Calculated properties

HSE gives MnCo3Ga4 in P4/mmm a net spin moment of 0.88 μB per atom.
SCAN+rVV10 predicts that TiSn3C4 in R3m, no. 160 (remark: doubtful) has an electron effective mass m* of 0.76 m₀.
r²SCAN predicts that TiCu2Al in P4mm has a phonon contribution to the basal-plane electrical resistivity at 300 K of 22.96 μΩ cm, a ρc (phonon-limited, 300 K) of 18.83 μΩ cm, an electron-phonon coupling constant λ of 0.420 and a conduction-electron mean free path at 300 K of 6.024 nm.
DFT-LDA gives ZrPtSe2Te2 in P3m1, no. 156 a N(E) within ~0.2 eV of EF of 0.240 states/eV per atom.
HSE gives BaSr3O4 in Pm-3m, no. 221 (pressure: 2 GPa) a computed minimum direct band gap of 3.822 eV.
HSE gives alpha-tungsten(VI) oxide in P4/ncc, no. 130 ([110] axis strained uniaxially by -1.5%) (remark: without LO-TO splitting) a highest phonon wavenumber at q = 0 (without LO–TO splitting) of 1110 cm^-1.
GGA-PBEsol gives W3Mo5 in P4/mmm, no. 123 (at the lattice parameters of W3Cr5) a N(E) within ~0.2 eV of EF of 0.531 states/eV per atom.
PET-MAD-S 1.6 (machine-learned potential) gives NaGaIn2Cl6 in R-3, no. 148 an E_f of -1.32 eV per atom.
r²SCAN predicts that TaNbRh4Al6 in I4/mmm (remark: without LO-TO splitting) has a highest phonon wavenumber at q = 0 (without LO–TO splitting) of 403 cm^-1.
HSE gives Nb8NiRu3 in C2/m, no. 12 a computed Eg of 0.00 eV.
r²SCAN+D3(BJ) predicts that zirconium(IV) sulfide (ZrS2) in R-3m, no. 166 (-1.5% (0001) biaxial strain) has a strain energy Es of 5.623 meV per atom and a half-trace of the in-plane stress tensor (compression negative) of -2.582 GPa.
r²SCAN0 gives Ag4Zn2Si2Se3S5 in P1, no. 1 (uniaxial strain ∥ [100]: +4.5%, transverse dimensions constant) a computed Eg of 3.28 eV.
rev-vdW-DF2 predicts that BiIn2SbTe6 in Cm, no. 8 has a computed Eg of 0.00 eV.
GGA-PBEsol gives PbSnSSe in R3m, no. 160 a lowest Γ-point phonon frequency excluding acoustic modes (imaginary reported as negative) of 45.19 cm^-1.
r²SCAN gives Pd2InGa in P4/mmm, no. 123 an E_f of -0.57 eV per atom.
SCAN0 predicts that RbBaSb in F-43m, no. 216 has a computed minimum direct band gap of 2.558 eV.
r²SCAN+D3(BJ) predicts that Ti2SnS3Se3 in P3m1, no. 156 (at the lattice parameters of Hf2SnS3Se3) (remark: without LO-TO splitting) has a highest phonon wavenumber at q = 0 (without LO–TO splitting) of 347 cm^-1.
PBE0 gives LiMgBi in P63mc a computed Eg of 1.27 eV. Measurements on LiMgBi (antifluorite type, F-43m) find a band gap of 0.4 eV.
HSE predicts that Hg3Sn2Se2Te3 in R3m, no. 160 has a computed Eg of 0.00 eV.
MACE-MPA-0 (machine-learned potential) gives HfGe2 in Cmcm (-1% uniaxial strain along [001]) a lowest Γ-point phonon frequency excluding acoustic modes (imaginary reported as negative) of 74.46 cm^-1.
LC-ωPBE gives Y2ZrO5 in Cmcm, no. 63 a computed minimum direct band gap of 8.850 eV.
vdW-DF2 predicts that Ta3AgAu2 in C2/m, no. 12 (remark: doubtful: it includes the strain energy of another functional's geometry) has an enthalpy of mixing ΔH_mix from the P4/mmm end members TaAu and TaAg of -9.510 meV per atom.
GGA-PBEsol predicts that AgAl in P2_13, no. 198 has a lowest Γ-point phonon frequency excluding acoustic modes (imaginary reported as negative) of 56.31 cm^-1.
r²SCAN gives B2NP in P-4m2 (-2% biaxial strain in the (001) plane) (remark: without LO-TO splitting) a highest phonon wavenumber at q = 0 (without LO–TO splitting) of 946 cm^-1.
EAM (force field) gives Fe2Co in P-3m1, no. 164 (-3% (0001) biaxial strain) (remark: without LO-TO splitting) a highest phonon wavenumber at q = 0 (without LO–TO splitting) of 335 cm^-1.
GGA-PBEsol predicts that Zn2SiGeN4 in Pc, no. 7 has a static εr of 10.1.
GGA-PBEsol gives Ga2SbTe2Se2 in Cm, no. 8 a N(E) within ~0.4 eV of EF of 0.429 states/eV per atom and a maximum phonon frequency at Γ (simulation cell) of 251.4 cm^-1.
GGA-PBEsol gives LaMoN3 in Pmc2_1, no. 26 ([010] axis strained uniaxially by +1.6%) a volume of 12.9 Å^3/atom.
r²SCAN gives HfCuIn in P6_3mc, no. 186 (remark: without LO-TO splitting) a highest phonon wavenumber at q = 0 (without LO–TO splitting) of 213 cm^-1.
HSE predicts that Ru3NiAl4 in Pmmm, no. 47 (remark: doubtful: it includes the strain energy of another functional's geometry) has an E_f of -0.89 eV per atom.
r²SCAN gives Au3GaAlSb5 in R3m (on the lattice of In3GaAlSb5) a mean distance to the closest neighbouring atom of 2.761 angstrom and a mean distance between the gold site and the 4 closest atoms of 2.767 angstrom.
HSEsol gives YCo3B2 in P6/mmm (at 15 GPa) a volume of 9.7 Å^3/atom. As measured, YCo3B2 (P6/mmm) at ambient pressure has a volume of 11.01 Å³/atom (diffraction).